Computed values

compound	space group	system	expt.	functional	remark	result
Ni2CuIn	#123	-	-	DFT-PBEsol	without LO-TO splitting	top optical phonon 250 cm-1
AuAgSn	P4/nmm	-	-	r2SCAN+SOC	-	volume 20 Å³/atom
NiGa2S4	#12	-4.5% axial strain in the [010] direction	-	rVV10	-	lattice constant a 6.436 Å; lattice constant b 3.506 Å; lattice constant c 12.17 Å; density 3.946 g/cm³; mean distance to the nearest neighbour 2.295 Å; shortest distance from S to its first shell of neighbours 2.247 Å
InAl4P3As2	#44	-	-	GFN1-xTB (tight binding)	-	volume 22 Å³/atom
Cs3AgBr4	#221	-	-	DFT (LDA)	-	elastic Debye temperature 124.0 K
SrZnOTe	#186	-	-	DFT-PBEsol	-	elastic constant C13 27.27 GPa; elastic constant C33 72.54 GPa; elastic constant C44 22.98 GPa; Poisson's ratio (Hill average) 0.285; longitudinal speed of sound in a polycrystal 3.997 km/s; transverse speed of sound in a polycrystal 2.192 km/s
monoclinic SiAs	-	P = 6 GPa	-	rVV10	without LO-TO splitting	top optical phonon 517 cm-1
Sr2Sc	#166	-	-	DFT (LDA)	-	density of states within about 0.2 eV of the Fermi level 2.349 states/eV per atom; mean Fermi velocity 1.262 10⁵ m/s
ZrSn2	#140	-	-	DFT (LDA)	doubtful: it includes the strain energy of another functional's geometry	energy of formation -0.3 eV/atom
Hg2STe	#122	-	-	hybrid DFT (HSE06)	-	calculated band gap 0.0 eV
BiFeO3	#167	-	-	DFT (r2SCAN)	-	energy of formation -1.4 eV/atom
MgHgTe2	Pmn21	at 3 GPa	-	DFT-PBEsol	-	volume 32 Å³/atom
Sn2Si2CGe3	#8	-	-	HISS	-	calculated band gap 0.2 eV
Ni3S	#63	-	-	DFT (r2SCAN)	-	longest distance from Ni to its first shell of neighbours 2.162 Å
Ni3ZnC	#221	+0.8% biaxial strain parallel to (001)	-	r2SCAN-L	-	volume 11 Å³/atom
TaMnCoGa	#216	-	-	DFT-PBEsol	-	lattice constant a 5.871 Å; density 11.96 g/cm³; mean distance to the nearest neighbour 2.542 Å; mean distance from Ta to its 8 nearest neighbours 2.542 Å
Zn2Mg2SeTe3	R3m	-2% uniaxial strain along [11-20]	-	GW (G0W0 from r2SCAN)	-	calculated band gap 2.7 eV
AgCNS	C2/c	at 8 GPa	AgCNS (C2/c) at ambient pressure: highest zone-centre phonon 2150 cm⁻¹ (powder, Raman)	DFT-PBEsol	without LO-TO splitting	top optical phonon 2167 cm-1
AlVO4	F-43m	-	-	DFT (LDA)	-	mean electron mass 2.98 m_e
NbW4Mo	#2	-	-	hybrid DFT (HSE06)	-	volume 16 Å³/atom
CaLa2Se3	#164	-	-	DFT (r2SCAN)	-	resistivity times mean free path, ρλ (along c) 96.45 10⁻¹⁶ Ω m²
NaLaSe2	#166	-	-	DSH	-	calculated smallest direct gap 4.020 eV
CrB-type CaSi	-	-3% axial strain in the [100] direction	-	hybrid DFT (HSE06)	-	density of states within about 0.2 eV of the Fermi level 0.329 states/eV per atom; mean Fermi velocity 4.755 10⁵ m/s; energy relative to the unstrained cell 6.229 meV/atom; uniaxial stress, positive in tension -2.789 GPa
LaBiO2Se	#11	-	-	DFT-PBEsol	-	elastic Debye temperature 200.6 K